Cr₃MnSe₈ (space group R-3m) by HSE06 → calculated band gap 0.00 eV
FeNbSi (space group Pnma) by r2SCAN → states at the Fermi level per eV per atom of its element (Nb 4d) 0.74, states at the Fermi level per eV per atom of its element (Fe 3d) 0.82, states at the Fermi level per eV per atom of its element (Si 3p) 0.12
K3Ce2HfS6 (space group C2/m) by HSE06 → calculated band gap 0.00 eV
Al₃Au₉Sr₂ (space group C2/c) by r2SCAN → states at the Fermi level per eV per atom of its element (Sr 4d) 0.39, states at the Fermi level per eV per atom of its element (Au 5d) 0.090, states at the Fermi level per eV per atom of its element (Al 3p) 0.51
MoHf₂Ba₃O₉ (space group C2/m) by r2SCAN+U → gap slope with pressure -9.4 meV/GPa, calculated gap slope with log volume 1.61 eV, calculated least direct gap slope with log volume 1.58 eV, log moment slope with log volume 0.31, hydrostatic bulk modulus 171 GPa
ZrS₃ (space group P2₁/m) by GW (G0W0 from r2SCAN) → calculated band gap 2.26 eV [lab value: band gap 1.91 eV]
Ga₂Rh₃Ni (space group P4/mmm) by r2SCAN → mean Bader charge (Ni) 0.28 e, mean Bader charge (Rh) -0.54 e, mean Bader charge (Ga) 0.67 e
Zn₂Ni₅Si (space group I4/mmm) by r2SCAN → reflectance (450 nm) 48 %, reflectance (550 nm) 59 %, reflectance (633 nm) 63 %, reflectance (650 nm) 64 %